DFT results

orthorhombic LuNiCd₇ (Cmcm, orthorhombic) by a learned potential, at 300 K with vibrations, on a structure that the potential relaxed and DFT didn't → MLIP atomic volume at 300 K with phonon contributions 20.30 Å^3/atom
La5Ni2Ru3 (I213) by a learned potential, at 300 K with vibrations, on a structure that the potential relaxed and DFT didn't → MLIP atomic volume at 300 K with phonon contributions 23.00 Å^3/atom
monoclinic NaBa₂LuSi₂O₈ (C2/c, monoclinic) by a learned potential, at 300 K with vibrations, on a structure that the potential relaxed and DFT didn't → MLIP atomic volume at 300 K with phonon contributions 14.58 Å^3/atom
Zr5NiSb3 (P63/mcm) by a learned potential, at 300 K with vibrations, on a structure that the potential relaxed and DFT didn't → MLIP atomic volume at 300 K with phonon contributions 20.35 Å^3/atom
tetragonal Ho₂InGe₂ (P4/mbm, tetragonal) by a learned potential, at 300 K with vibrations, on a structure that the potential relaxed and DFT didn't → MLIP atomic volume at 300 K with phonon contributions 22.24 Å^3/atom; vs experimental value: volume 21.81 Å³/atom (120 K, diffraction)
cubic Y₂RuAl (Fm3̄m, cubic) by a learned potential, at 300 K with vibrations, on a structure that the potential relaxed and DFT didn't → MLIP atomic volume at 300 K with phonon contributions 21.42 Å^3/atom
hexagonal Zr₅Ir₃H (P6₃/mcm, hexagonal) by a learned potential, at 300 K with vibrations, on a structure that the potential relaxed and DFT didn't → MLIP atomic volume at 300 K with phonon contributions 17.09 Å^3/atom
triclinic Li₃CoO₄ (P1̄, triclinic) by a learned potential, at 300 K with vibrations, on a structure that the potential relaxed and DFT didn't → MLIP atomic volume at 300 K with phonon contributions 8.24 Å^3/atom
tetragonal MgRuAs (P4/nmm, tetragonal) by a learned potential, at 300 K with vibrations, on a structure that the potential relaxed and DFT didn't → MLIP atomic volume at 300 K with phonon contributions 16.98 Å^3/atom
rhombohedral praseodymium aluminate (R3̄c, rhombohedral) by a learned potential, at 300 K with vibrations, on a structure that the potential relaxed and DFT didn't → MLIP atomic volume at 300 K with phonon contributions 10.61 Å^3/atom; vs experimental value: volume 10.78 Å³/atom (diffraction)
GdRh3B2 (P6/mmm) by a learned potential, at 300 K with vibrations, on a structure that the potential relaxed and DFT didn't → MLIP atomic volume at 300 K with phonon contributions 13.14 Å^3/atom; vs experimental value: volume 13.11 Å³/atom (diffraction)
cubic zirconium carbide (Fm3̄m, cubic) by a learned potential, at 300 K with vibrations, on a structure that the potential relaxed and DFT didn't → MLIP atomic volume at 300 K with phonon contributions 12.94 Å^3/atom; vs experimental value: volume 12.98 Å³/atom (298 K, diffraction)